Crystal  Space group  System  experiment  Functional  Remark  Result
Al3AsSb2  Imm2, #44  +1.6% (001) biaxial strain  -  LDA  -  V/N 26.9 Å³/atom
iron monoaluminide (FeAl)  Pm-3m, #221  -  volume = 12.32 Å³/atom (diffraction)  PBE  -  V/N 11.9 Å³/atom
Pt3Ni3GeSi2  I-4m2, #119  -  -  r²SCAN  doubtful: it includes the strain energy of another functional's geometry  ΔE_f -0.50 eV per atom
ordered Sn0.5Ge0.25Si0.25  P-4m2, #115  -  -  PBEsol  -  calculated E_g 0.00 eV
CuAu-ordered GaAs0.5Sb0.5  P-4m2, #115  -  -  PBE+D3(BJ)  -  V/N 25.9 Å³/atom
B2 MnPd  Pm-3m  +1% uniaxial strain along [001]  -  LDA (VWN)  doubtful  density of electronic states g(E) within roughly 0.4 eV on either side of the Fermi level 0.625 states/eV per atom
NaMn4O8  C2/m, #12  -  -  PBE+U  -  ΔE_f -1.92 eV per atom
open-framework elemental silicon (Si24)  -  uniaxially strained by -2.4% along [010]  unstrained Si (Fd-3m): hole mass = 0.56 m_e (averaged value)  PBEsol  doubtful: the gap is so narrow that the bands may be inverted  directional harmonic mean hole mass ⟨1/m_h*⟩⁻¹ 0.288 m_e